compound & symmetry & method & remark & result & observed \\
\hline
SrBNCl2 & P321 & r²SCAN+rVV10 & - & theoretical band gap E$_{g}$ 3.90 eV & - \\
TiN: the TiN(001) surface with 1 Cl and 2 H added, and 1 N removed, structure e822ed & - & our DFT code (PBEsol) & - & ΔE vs. initial structure -2.97 eV & - \\
BaReOsP$_{2}$ & I$\bar{4}$m2, #119 & r2SCAN meta-GGA & - & V/N 20.3 Å^3/atom & - \\
Ag$_{4}$TiS$_{4}$ & I$\bar{4}$2m, #121 & HSE06 hybrid DFT & - & theoretical min. direct gap 1.86 eV & - \\
SiC: 4H-SiC with 2 N and 1 O added, and 1 C and 1 Si removed, in charge state −1, structure 0ed1e1 & - & r2SCAN meta-GGA & - & ΔE vs. initial structure -3.93 eV & - \\
Bi2MoO6 & I-42m & r²SCAN+U & - & V/N 15.6 Å^3/atom & Bi2MoO6 (Pca21): volume = 13.62 Å³/atom (diffraction) \\
silicon containing 10^19.45 indium atoms per cm³ and grown at 900 °C & - & VASP (PBEsol with hybrid band edges) & in holes, at the solubility limit & log10 of the doping limit per cubic centimeter 16.20 & - \\
TlZnCl$_{3}$ & P6$_{3}$/mmc, #194 & r²SCAN+rVV10 & - & magnetic moment per atom 0.00 μB/atom & - \\